DFT results

compound; space group; system; functional; remark; result; measured
CHf2N; P4/mmm; -; PBEsol; -; lowest optical phonon at the zone centre (negative if imaginary) 158.1 cm⁻¹; -
ordered BaHf0.5Ti0.5O3; Pmm2; -; LDA; -; "lattice constant a 4.052 Å; lattice constant b 8.024 Å; lattice constant c 4.091 Å; density 7.453 g/cm³; mean distance to the nearest neighbour 2.124 Å"; -
CuO6Sr2Te; I4/m; +2.4% biaxial strain in the (001) plane; PBEsol; -; "largest spin moment on one atom 0.618 μB; energy relative to the unstrained cell 6.659 meV/atom; mean in-plane stress, positive in tension 2.596 GPa"; unstrained CuO6Sr2Te (tetragonal double perovskite, I4/m): ordered moment 0.69 μB (powder, for Cu, 1.5 K, neutron diffraction)
MoReS4; P-3m1; at 4 GPa; PBE+D3(BJ); doubtful; density of states within about 0.4 eV of the Fermi level 0.431 states/eV per atom; -
C3CrMoTa; P3m1; -; MACE-MPA-0 (machine-learned potential); without LO-TO splitting; highest zone-center phonon frequency 571 cm⁻¹; -
Pt2S6Sn; P-31m; +2% biaxial strain in the (0001) plane; PBE+D3(BJ); -; lowest optical phonon at the zone centre (negative if imaginary) 81.45 cm⁻¹; -
ordered W0.5Mo0.5S2; R3m; +1.2% biaxial strain in the (0001) plane; LDA; -; mean electron effective mass 0.64 electron masses; -
delta-HfN; -; -; PBEsol; -; formation energy -2.0 eV per atom; formation enthalpy -369.3 kJ/mol (298 K)
KNbSe3; R3m; -; MS2; -; volume 27 Å³ per atom; -
ZrSiS; P4/nmm; -; r2SCAN; -; volume 17 Å³ per atom; volume 16.86 Å³/atom (diffraction)
GaAlB2N4; Imm2; -; LDA; -; volume 11 Å³ per atom; -
ordered Hf0.5Ti0.5TaNbC3; P3m1; +2.4% uniaxial strain along [0001]; LDA; -; "density of states within about 0.4 eV of the Fermi level 0.309 states/eV per atom; energy relative to the unstrained cell 9.117 meV/atom; uniaxial stress, positive in tension 11.25 GPa"; -
GaIn2N3; Cm; -0.5% biaxial strain in the (010) plane; PET-MAD-S 1.6 (machine-learned potential); -; volume 14 Å³ per atom; -
Sb2Te3; -; sheet; PET-OMat-S (machine-learned potential); -; mean in-plane Young's modulus of the sheet 43.00 N/m; -
ordered Ge0.75Si0.25; P3m1; -0.75% biaxial strain in the (0001) plane; r2SCAN; -; "lattice constant a 3.926 Å; lattice constant c 13.02 Å; density 4.702 g/cm³; mean distance to the nearest neighbour 2.404 Å; shortest distance from Si to its first shell of neighbours 2.389 Å; longest distance from Si to its first shell of neighbours 2.412 Å"; -
AgAuSn; I4mm; -; PBEsol; -; formation energy -0.1 eV per atom; -